compound & space group & theory & average volume per atom [Å³ per atom] & experiment \\
\hline
GaHf3 & Cmcm & r²SCAN & 20.5 & - \\
C4H10N12O8 & C2/c & r²SCAN+rVV10 & 9.6 & volume 10.27 Å³/atom (296 K, diffraction) \\
Zr2HfP2 & P4/mbm & r²SCAN & 17.7 & - \\
ZnCo5 & C2/m & r²SCAN & 11.2 & - \\
Fe5Nb & F-43m & r²SCAN & 12.9 & - \\
IrAuI4 & C2/c & r²SCAN+rVV10 & 37.5 & - \\
GaPt3Sc4 & R-3m & r²SCAN & 18.0 & - \\
NaAlAsH & P63mc & r²SCAN & 18.6 & - \\
AsP & P-3m1 & r²SCAN+rVV10 & 23.5 & - \\
Cs3Ba2PaS6 & C2/m & r²SCAN+rVV10 & 33.8 & - \\
Rh7Yb4Ge6 & Im-3m & r²SCAN & 17.0 & volume 16.53 Å³/atom (diffraction) \\
C26H28CdN4O8 & P-1 & r²SCAN+rVV10 & 9.3 & - \\